Simulation summary

With PBE, we obtain for a two-dimensional crystal of 1T-IrTe<sub>2</sub> (2-layer stack) a workfunction of 4.70 eV. Experiment gives IrTe2 (P-3m1) a work function of 5.3 eV (single crystal, (001) face, 298 K, photoemission secondary-electron edge).

Calculations on a two-dimensional crystal of monoclinic PtSnS<sub>4</sub> (C2/m, #12) (1 layer thick) with LDA yield a valence band maximum below the vacuum level of 6.25 eV.

With PBE, we obtain for an alpha-Li<sub>2</sub>O(111) slab (10.7 Å thick film) a conduction band minimum below the vacuum level of 0.99 eV.

Calculations on a neutral carbon-site vacancy (site 1 of 4) in monoclinic Mo<sub>4</sub>Ti<sub>4</sub>C<sub>5</sub> (Cm, #8) (supercell size: 26 atoms, reference: pure elements) with MACE-MPA-0 (machine-learned potential) yield a formation enthalpy of 1.58 eV.

With r²SCAN+D3(BJ), we obtain for InGa2Se3 (Cm) a unit-cell parameter a of 19.96 Å, a b-axis lattice constant of 3.835 Å, a cell length c of 8.498 Å, a ρ of 5.199 g/cm^3, a mean NN distance of 2.498 Å and a cell angle beta (conventional cell) of 105.3 °.

With PBEsol, we obtain for a tetragonal Bi<sub>2</sub>Pt(100) slab (I4/mmm, #139) (8.5 Å thick film) an E<sub>surf</sub> of 0.68 J m-2.

Calculations on orthorhombic NiPdGe<sub>2</sub> (Pmn2<sub>1</sub>, #31) with PET-OMat-S (machine-learned potential) yield a bulk elastic modulus of 122 GPa.

Calculations on orthorhombic BiCuS<sub>2</sub> (Pnma, #62) with r2SCAN yield a theoretical band gap E<sub>g</sub> of 0.65 eV. Experiment gives BiCuS2 (Pnma) a band gap of 1.65 eV (approximate value).

Calculations on the (010) surface of Ga3AlP3As (Cm) (5.9 Å film) with HSE06@PBE yield a valence band maximum below the vacuum level of 5.82 eV.

Calculations on Na2NiAlF7 (Imma) with optB88-vdW (remark: doubtful: it includes the strain energy of another functional's geometry) yield a ΔH<sub>f</sub> of -3.01 eV per atom.

With PBEsol, we obtain for neutral iridium on the titanium site in orthorhombic IrTiO<sub>4</sub> (Cmmm, #65) (24-atom simulation cell) a DOS near E<sub>F</sub> (about ±0.4 eV) of 0.374 states/eV per atom.

Calculations on a monoclinic Cu<sub>5</sub>Ni<sub>2</sub>(100) slab (C2/m, #12) (4.0 Å thick film) with EAM (force field) yield an E<sub>surf</sub> of 2.62 J m-2.

Calculations on orthorhombic AlSc<sub>2</sub>N<sub>3</sub> (Immm, #71) with PBE yield a unit-cell parameter a of 3.083 Å, a b-axis lattice constant of 4.453 Å, a cell length c of 9.223 Å, a ρ of 4.169 g/cm^3, a mean NN distance of 2.141 Å and a minimum atomic pair distance r<sub>min</sub> of 2.109 Å.

With PBEsol, we obtain for bcc Au a DOS near E<sub>F</sub> (about ±0.2 eV) of 0.281 states/eV per atom and an average electron speed at the Fermi level of 14.07 10⁵ m/s.

Calculations on rhombohedral Bi<sub>2</sub>O<sub>3</sub> (R-3c, #167) with HSE06@PBE yield a theoretical smallest valence-to-conduction band gap at the same k-point of 3.632 eV. Measurements on Bi2O3 (β, tetragonal, P-421c) find a band gap of 2.58 eV.

Calculations on a rhombohedral Al<sub>3</sub>In<sub>2</sub>P<sub>4</sub>As(11-20) slab (R3m, #160) (4.0 Å thick film) with r2SCAN yield a conduction band minimum below the vacuum level of 3.63 eV.